## GaAl3PAs3 in Pmm2, neutral phosphorus antisite on the gallium site (PGa), 32-atom supercell
r2SCAN meta-GGA results
calculated largest spacing between adjacent energy levels near the Fermi level: 0.598 eV
calculated energy separation between the highest filled and lowest empty states: 0.349 eV

## Sr2ScBiO6 in P21/c, calcium at the scandium position (CaSc), 1 of 4 replaced
HSE06 hybrid DFT results
calculated largest spacing between adjacent energy levels near the Fermi level: 3.509 eV
calculated energy separation between the highest filled and lowest empty states: 0.000 eV
total spin moment per cell: 1 μB
largest local magnetic moment (spin contribution): 0.094 μB

## hexagonal CdTe, beryllium at the cadmium position (BeCd), 1 of 18 replaced
DD-PBE0 results
calculated largest spacing between adjacent energy levels near the Fermi level: 1.431 eV
calculated energy separation between the highest filled and lowest empty states: 1.431 eV
lab value: CdTe (wurtzite, P63mc): band gap = 1.53 eV (nanostructure, micro-photoluminescence)

## Y4AlSiNO8 in P21/c, carbon at the nitrogen position (CN), 1 of 4 replaced
GGA-PBEsol results
remark: doubtful
calculated largest spacing between adjacent energy levels near the Fermi level: 2.236 eV
lab value: undoped Y4AlSiNO8 (P21/c): band gap = 4.56 eV (powder, 295 K, diffuse reflectance)

## Cd8S3Se5 in P3m1, neutral S vacancy (site 3 of 3), 48-atom cell
DFT-LDA results
calculated largest spacing between adjacent energy levels near the Fermi level: 0.576 eV
calculated energy separation between the highest filled and lowest empty states: 0.576 eV

## Na2ThF6 in P321, neutral fluorine vacancy (VF) (12-fold site), 27-atom supercell
CAM-B3LYP results
calculated largest spacing between adjacent energy levels near the Fermi level: 6.827 eV
calculated energy separation between the highest filled and lowest empty states: 4.581 eV
total spin moment per cell: 1 μB
largest local magnetic moment (spin contribution): 0.094 μB

## fergusonite LaNbO4 in C2/c, Zn substituting for Nb, 1 in 4
GGA-PBEsol results
calculated largest spacing between adjacent energy levels near the Fermi level: 3.339 eV
calculated energy separation between the highest filled and lowest empty states: 0.000 eV
lab value: undoped LaNbO4 (monoclinic fergusonite, C2/c): band gap = 4.35 eV (powder, UV-vis diffuse reflectance)

## BaSbGaS4 in P21/m, Se substituting for S (site 1 of 3), 1 in 16
HSE06 hybrid DFT results
calculated largest spacing between adjacent energy levels near the Fermi level: 2.748 eV
calculated energy separation between the highest filled and lowest empty states: 2.748 eV

## In2AlP3 in C222, neutral phosphorus vacancy (VP) (next to 1 Al and 3 In), 24-atom supercell
DD-r²SCANH results
remark: doubtful
calculated largest spacing between adjacent energy levels near the Fermi level: 0.689 eV
total spin moment per cell: 0.250 μB
largest local magnetic moment (spin contribution): 0.031 μB

## Mg3Pb4S3Se4 in Cm
HSE06 hybrid DFT results
calculated largest spacing between adjacent energy levels near the Fermi level: 0.785 eV
calculated energy separation between the highest filled and lowest empty states: 0.785 eV

## Ba2AlNbO6 in Fm-3m, bismuth at the niobium position (BiNb), 1 of 4 replaced
HSEsol results
calculated largest spacing between adjacent energy levels near the Fermi level: 3.632 eV
calculated energy separation between the highest filled and lowest empty states: 3.632 eV

## AlCl3, sheet
GGA-PBEsol results
calculated largest spacing between adjacent energy levels near the Fermi level: 5.547 eV
calculated energy separation between the highest filled and lowest empty states: 5.547 eV

## černýite (Cu2CdSnS4), molybdenum at the tin position (MoSn), 1 of 5 replaced
HSE06 hybrid DFT results
calculated largest spacing between adjacent energy levels near the Fermi level: 1.261 eV
calculated energy separation between the highest filled and lowest empty states: 1.261 eV
total spin moment per cell: 2 μB
largest local magnetic moment (spin contribution): 1.597 μB
lab value: undoped Cu2CdSnS4 (I-42m): band gap = 1.41 eV

## InGeBr3 in P-1, neutral indium vacancy (VIn), 30-atom supercell
HSE06 hybrid DFT results
calculated largest spacing between adjacent energy levels near the Fermi level: 2.114 eV
calculated energy separation between the highest filled and lowest empty states: 0.000 eV

## Be2Ge2PAs3 in C2, boron at the germanium position (BGe), 1 of 8 replaced
GGA-PBEsol results
calculated largest spacing between adjacent energy levels near the Fermi level: 0.494 eV
calculated energy separation between the highest filled and lowest empty states: 0.000 eV

## Ba2MnO3 in C2/c
HISS results
remark: not the ground state
calculated largest spacing between adjacent energy levels near the Fermi level: 3.427 eV
calculated energy separation between the highest filled and lowest empty states: 3.427 eV
largest local magnetic moment (spin contribution): 4.178 μB

## Al6Ge5 in R-3c
N12-SX results
calculated largest spacing between adjacent energy levels near the Fermi level: 0.804 eV
calculated energy separation between the highest filled and lowest empty states: 0.804 eV

## CsYIn2Br6 in R3, neutral indium self-interstitial (In_i), 30-atom supercell
r2SCAN meta-GGA results
calculated largest spacing between adjacent energy levels near the Fermi level: 2.509 eV
calculated energy separation between the highest filled and lowest empty states: 0.000 eV

## Sc3InAl4N8 in Cm
DD-r²SCANH results
calculated largest spacing between adjacent energy levels near the Fermi level: 2.612 eV
calculated energy separation between the highest filled and lowest empty states: 2.612 eV

## Cu2GeO3 in Cc, silicon at the germanium position (SiGe), 25% Si-doped
HISS results
calculated largest spacing between adjacent energy levels near the Fermi level: 2.842 eV
calculated energy separation between the highest filled and lowest empty states: 2.842 eV

## ZrW2O8, arsenic at the oxygen position (AsO) (1-fold site) in a sheet, 1 of 24 replaced
r2SCAN meta-GGA results
remark: doubtful
calculated largest spacing between adjacent energy levels near the Fermi level: 0.940 eV

## Cu2GaAlO4 in Imm2
HSE06 hybrid DFT results
calculated largest spacing between adjacent energy levels near the Fermi level: 2.984 eV
calculated energy separation between the highest filled and lowest empty states: 2.984 eV
lab value: CuAl0.5Ga0.5O2 (alloy, R-3m): band gap = 2.84 eV (optical absorption)

## CdHgSeTe in P3m1
r²SCAN0 results
calculated largest spacing between adjacent energy levels near the Fermi level: 0.923 eV
calculated energy separation between the highest filled and lowest empty states: 0.923 eV

## Cd2HgZnS4 in Pm, P substituting for S (next to 3 Cd and 1 Zn), 6.25% P
HLE16 results
calculated largest spacing between adjacent energy levels near the Fermi level: 1.923 eV
calculated energy separation between the highest filled and lowest empty states: 0.000 eV